First-principles data

When C2CuN2S2 (P-1) is measured, the ordered moment is 0.3 μB (for Cu, at 1.4 K, by neutron diffraction, on a powder). TASK gives C2CuN2S2 (No. 2) (remark: not the ground state) a largest local magnetic moment (spin contribution) of 0.514 Bohr magnetons.
MS-PBEl predicts that HfV2MoO6 (R3) has a largest local magnetic moment (spin contribution) of 2.005 Bohr magnetons.
TPSS predicts that BaF6MnZn (No. 149) has a largest local magnetic moment (spin contribution) of 4.544 Bohr magnetons.
In experiments on Cu2GeO4 (I41/amd), the ordered moment is 0.89 μB (for Cu, roughly, at 2 K, by neutron diffraction, on a powder). PBEsol predicts that Cu2GeO4 (No. 70) (remark: doubtful: it relaxed to a cell whose proportions differ from the given one's by over 8%) has a largest local magnetic moment (spin contribution) of 0.562 Bohr magnetons.
r²SCAN predicts that Ga2Mn2S5 (No. 164) (remark: not the ground state) has a largest local magnetic moment (spin contribution) of 4.336 Bohr magnetons.
Experiment gives unstrained Ni2O6SbSc (R3) an ordered moment of 1.72 μB (for Ni, 4 K, neutron powder diffraction). r²SCAN gives Ni2O6SbSc (No. 146) ((11-20) biaxial strain, ε = -1%) (remark: not the ground state) a largest local magnetic moment (spin contribution) of 1.674 Bohr magnetons, a strain energy of 2.143 meV atom⁻¹ and a mean in-plane stress σ∥ (positive = tensile) of -3.212 GPa.
PBEsol gives MnBeZn2O4 (I-42m) (-2.4% uniaxial strain along [110]) a largest local magnetic moment (spin contribution) of 4.003 Bohr magnetons, a strain energy of 2.652 meV atom⁻¹ and a uniaxial stress (tension positive) of -3.302 GPa.
LDA gives F4Rb2V (No. 139) a largest local magnetic moment (spin contribution) of 2.582 Bohr magnetons.
PBEsol+SOC gives Re3Se4Te2 (P-3m1) (remark: doubtful) a largest local magnetic moment (spin contribution) of 0.686 Bohr magnetons.
r²SCAN predicts that CuNiO2 (No. 12) (remark: doubtful) has a largest local magnetic moment (spin contribution) of 1.555 Bohr magnetons.
r²SCAN gives AlGaTi2 (No. 225) (fixed Sc2GaAl cell) (remark: doubtful) a largest local magnetic moment (spin contribution) of 0.850 Bohr magnetons.
LDA+U gives F6MnSr (No. 166) a largest local magnetic moment (spin contribution) of 2.869 Bohr magnetons.